DFT results

- KScTi2O6 [Amm2]: DFT-LDA calculated direct band gap 3.005 eV
- Ge3Si3N8 [R3], +0.75% uniaxial strain along [0001]: PBE0@PBE calculated direct band gap 5.106 eV
- delafossite CuRhO$_{2}$ [R$\bar{3}$m, rhombohedral], +3.6% (0001) biaxial strain: DFT (PBEsol) calculated direct band gap 0.951 eV
- GeSi$_{5}$C$_{6}$ [P3m1, trigonal]: HSE06@PBE calculated direct band gap 4.133 eV
- KNa$_{2}$AgO$_{2}$ [I4mm, tetragonal]: HSE06@PBE calculated direct band gap 3.789 eV
- zinc sulfide [P3m1, trigonal]: DFT (PBEsol) calculated direct band gap 2.391 eV; vs expt.: ZnS (cubic, F-43m): band gap = 3.67 eV (298 K)
- CaMg2AsBi [P3m1]: HSE06@PBE calculated direct band gap 1.201 eV
- SnWO5 [Pmc21], +3% biaxial strain in the (100) plane, other dimensions held: DFT (PBEsol) calculated direct band gap 2.542 eV
- anhydrite II (calcium sulfate): DFT-LDA calculated direct band gap 6.711 eV
- Ga$_{2}$TeSe [P$\bar{6}$m2, hexagonal], under uniaxial strain of +1% in the [11$\bar{2}$0] direction: hybrid DFT (HSE06) calculated direct band gap 0.807 eV; vs expt.: GaTe0.5Se0.5 (alloy, monoclinic, C2/m): band gap = 1.8 eV (nanostructure, photoluminescence)
- YGa$_{3}$O$_{6}$ [R3, rhombohedral], (0001) biaxial strain, ε$_{∥}$ = -3%, ε$_{⊥}$ = 0: HSE06@PBE calculated direct band gap 5.018 eV
- TiWO$_{5}$ [Pmn2$_{1}$, orthorhombic], -0.5% (001) biaxial strain: DFT (r2SCAN) calculated direct band gap 2.091 eV
- CdScInO4 [R3m]: PBE0 calculated direct band gap 3.281 eV
- InAlN$_{2}$ [P$\bar{4}$m2, tetragonal], in the unit cell of GaAlN$_{2}$: HSE03 calculated direct band gap 2.851 eV; vs expt.: Al0.5In0.5N (alloy, wurtzite, P63mc): optical gap = 2.56 eV (film, sputtered on sapphire, degenerate n-type 10^20-10^21 cm-3, Burstein-Moss shifted)
- ferroelectric cesium dihydrogen phosphate, (001) biaxial strain, ε$_{∥}$ = -2.4%, ε$_{⊥}$ = 0: PBE+D3(BJ) calculated direct band gap 5.780 eV
- Hg$_{2}$SnF$_{6}$ [P$\bar{3}$1m, trigonal]: hybrid DFT (HSE06) calculated direct band gap 1.990 eV
- pyrochlore lanthanum dititanate [Fd$\bar{3}$m, cubic]: DFT (PBE) calculated direct band gap 2.853 eV; vs expt.: La2Ti2O7 (monoclinic perovskite, P21): band gap = 3.8 eV
- MgZnO2 [P3m1], -3% uniaxial strain along [0001]: GW (G₀W₀@PBE) calculated direct band gap 3.620 eV; vs expt.: MgZnO2 (alloy, P63mc): band gap = 4.5 eV (film)
- Ba$_{2}$PbSn$_{3}$O$_{9}$ [P4/mmm, tetragonal], at p = 10 GPa: DFT (PBEsol) calculated direct band gap 2.190 eV
- cubic strontium hafnate [Pm$\bar{3}$m, cubic]: hybrid DFT (HSE06) calculated direct band gap 5.626 eV; vs expt.: SrHfO3 (Pnma): band gap = 6.1 eV (film, spectroscopic ellipsometry)
- Rb$_{2}$PtC$_{2}$ [P$\bar{3}$m1, trigonal], in the unit cell of K$_{2}$PtC$_{2}$: HSE06@PBE calculated direct band gap 2.067 eV
- wurtzite boron nitride, (0001) biaxial strain, ε$_{∥}$ = +3%, ε$_{⊥}$ = 0: GW (G₀W₀@PBE) calculated direct band gap 9.629 eV; vs expt.: BN (hexagonal (layered), P63/mmc): smallest direct gap = 6.42 eV (film, 300 K, photocurrent excitation spectroscopy)
- GeSi$_{3}$ [P$\bar{4}$m2, tetragonal]: GW (G₀W₀@LDA) calculated direct band gap 1.155 eV
- HfTiC2O8 [I-4m2], at 1.5 GPa: revPBE calculated direct band gap 2.265 eV